Computed values

BaO₈Cl₂ in No. 70, P_O defect (2-fold site), sublattice concentration 1/32 by r2SCAN+D4 → net spin moment of the cell 1 μB, largest spin moment on one atom 0.366 μB
SrBi₂S₄ in No. 63 by r2SCAN → lattice constant a 4.037 Å, lattice constant b 13.34 Å, lattice constant c 13.70 Å
FeIrGa in P-62m, (10-10) surface, 16.4 Å film by r2SCAN → surface energy 1.99 J/m²
La₂RuNi₃As₄ in No. 21, P_As defect (site 2 of 3), sublattice concentration 1/12 by r2SCAN → substitution energy -0.37 eV
NiCd₃ in No. 221, (111)-oriented surface, film thickness 7.1 Å by MACE-MPA-0 (machine-learned potential) → surface energy 0.51 J/m²
Cs₂LiFeCl₆, film, in (110) orientation,, ~14 Å thick, outermost Cl replaced by I by PBEsol → net magnetic moment 0.47 μB per atom
kesterite CZTSe in No. 82, P_Sn defect, sublattice concentration 1/4 by LDA (remark: doubtful: it includes the strain energy of another functional's geometry) → substitution energy 1.60 eV
Li₈NbO₆ in No. 148, S_O defect, 16.7% S doping by PBEsol+DMFT → largest lasting moment of a d shell in the paramagnet 0.896 μB, largest instantaneous moment of a d shell 1.511 μB
KNa₂CrO₄ in No. 121, (100)-oriented surface, film thickness 5.7 Å by r2SCAN+rVV10 (remark: doubtful: it includes the strain energy of another functional's geometry) → surface energy 0.57 J/m²
MgHfZn₂ in No. 225, Au_Zn defect, sublattice concentration 1/16 by GAM (remark: doubtful: it includes the strain energy of another functional's geometry) → substitution energy -0.50 eV
pyrite-type magnesium peroxide, Si_Mg defect, sublattice concentration 1/8 by RS-DDH → calculated widest gap near the Fermi level 5.543 eV, calculated gap between filled and empty levels 5.543 eV [experiment: MgO2 (Pa-3): optical gap = 4.41 eV (nanostructure, UV-Vis absorption)]
ErCuSi in No. 194, Lu_Er defect, sublattice concentration 1/8 by r2SCAN (remark: doubtful: it includes the strain energy of another functional's geometry) → substitution energy 0.11 eV
VIrO₅ in No. 15, neutral Vac_O defect (site 2 of 3), 28-atom supercell, elemental reference states by r2SCAN+D3(BJ) → formation energy 3.48 eV
ZrP₂O₆F₂ in No. 164 by PBEsol (remark: doubtful) → hole mass (harmonic mean over directions) 2.203 m_e
CdZnO₂ in No. 8, neutral V_O defect (site 7 of 8), 32-atom supercell, elemental reference states by BEEF-vdW (remark: doubtful: it includes the strain energy of another functional's geometry) → formation energy 1.85 eV
TaCu5 in P4/mmm, (110) surface, 5.7 Å film by r2SCAN+D3(BJ)-ATM+SOC → work function 4.45 eV
lacunar spinel V4GeSe8 in F-43m, (001) surface, 5.0 Å film by PBEsol → net magnetic moment 0.28 μB per atom
InTaO₃ in No. 12, (100)-oriented surface, film thickness 9.5 Å by PBEsol → electron affinity 4.31 eV
Ba₃CaMg₄P₄H₄ in No. 107 by PET-OMat-S (machine-learned potential) → volume 21.3 Å³ per atom
Y₂Ag₂SeSTe₂ in No. 8 by r2SCAN → density 5.942 g/cm³, mean distance to the nearest neighbour 2.792 Å, mean distance from Se to its 7 nearest neighbours 3.037 Å, mean distance from S to its 7 nearest neighbours 3.038 Å
Cr5Fe3 in Cmmm, (010) surface, 3.9 Å film by r2SCAN+rVV10 (remark: doubtful: the reference from which the result counts may be unsound) → surface energy 3.32 J/m²
Ca2HfPt4Ga3 in P-4m2, neutral C interstitial, 30-atom cell, from the pure elements by HSE06 (remark: doubtful: it includes the strain energy of another functional's geometry) → formation energy 1.17 eV
orthorhombic beryllium silicon nitride in No. 33, (010)-oriented surface, film thickness 8.6 Å by HSE12s → electron affinity 2.38 eV
AgZn₄ in No. 12 by HSE06 (remark: doubtful: it includes the strain energy of another functional's geometry) → formation energy 0.01 eV per atom
MgCd₂ZnTe₃S in No. 8 by SCAN+rVV10 → mean electron effective mass 0.13 electron masses
monoclinic indium germanate, Y_In defect, sublattice concentration 1/6 by r2SCAN → substitution energy -5.63 eV
A15 Ta₃Sn, La_Ta defect, sublattice concentration 1/24 by rMS-RPBEl (remark: doubtful: it includes the strain energy of another functional's geometry) → substitution energy 2.24 eV
Mg₄Au₃Bi in No. 166 by PBEsol → elastic constant C33 68.92 GPa, elastic constant C44 16.03 GPa, Poisson's ratio (Hill average) 0.374
Li2CaAg2As2 in R-3m by LAK → density of states within about 0.4 eV of the Fermi level 0.069 states/eV per atom
Ga₂Al₄N₃P₃ in No. 8, neutral V_Ga defect (3-fold site), 24-atom supercell by HSE06 → calculated gap between filled and empty levels 0.000 eV, largest spin moment on one atom 0.342 μB
PdWP₂ in No. 194 by SG4 → density of states within about 0.4 eV of the Fermi level 0.287 states/eV per atom
W2Mo2GeSi7 in P4mm, neutral W-on-Mo antisite (next to 1 Ge and 9 Si), 48-atom cell, from the pure elements by PBEsol → formation energy 0.49 eV